formula & space group & measured & functional & result \\
\hline
Ba$_4$In$_2$Te$_2$Se$_5$ & P4/mbm, no. 127 & - & r2SCAN meta-GGA & κ$_L$ along the highest-κ direction at 300 K (r2SCAN, BTE) 0.84 W/m·K \\
scheelite CaWO$_4$ & - & thermal conductivity 4.6 W/(m K) (single crystal) & r2SCAN meta-GGA & r2SCAN-BTE κ$_l$ ∥ a at 300 K 2.93 W/m·K; b-axis lattice thermal conductivity at 300 K from the Boltzmann transport equation with r2SCAN 2.93 W/m·K; lattice thermal conductivity along the c axis at 300 K (BTE, r2SCAN) 2.65 W/m·K; phonon mean free path at 50% cumulative lattice thermal conductivity at 300 K (BTE, r2SCAN) 11.1 nm; direction-averaged phonon thermal conductivity of the isotopically pure crystal at 300 K from the Boltzmann transport equation with r2SCAN 2.85 W/m·K; four-phonon scattering fraction for heat-carrying modes at 300 K from the Boltzmann transport equation with r2SCAN 5.0 % \\
(11$\bar{2}$4)-oriented Cu$_2$SiSe$_3$ surface & P3$_1$, no. 144 & - & r2SCAN+D4 & E$_{surf}$ 0.5 J/m2 \\
FeB-type HfSi & Pnma & density 10.28 g/cm³ (X-ray) & r2SCAN meta-GGA & density 10.14 g/cm³; E$_{compound}$ − E$_{competing}$ phases -85 meV per atom; cohesive energy 6.41 eV per atom; DOS(E$_F$) 0.19 per eV per atom \\
Ca$_6$Sn$_2$NF & Fm$\bar{3}$m, no. 225 & - & strained cells' levels (r2SCAN, without spin-orbit coupling) & deformation potential E$_{def}$ of the valence band 3.9 eV \\
Ba8Ga8O19 & C2/m & - & r2SCAN meta-GGA & formation enthalpy -2.4 eV per atom \\
FeGa$_3$ & P4$_2$/mnm, no. 136 & formation enthalpy -99.2 kJ/mol (powder, 298 K, direct synthesis calorimetry) & r2SCAN meta-GGA & formation enthalpy -0.1 eV per atom \\
Ta$_6$Fe$_7$ & R$\bar{3}$m, no. 166 & - & r2SCAN+rVV10 & minimum directional plasma frequency 1.31 eV; largest plasma energy ħω_p along any direction 2.52 eV; a-axis plasma frequency 2.52 eV; plasma energy along the b direction 2.52 eV; c-axis plasma energy ħω_p 1.31 eV; root mean square Fermi velocity 1.81 10⁵ m/s \\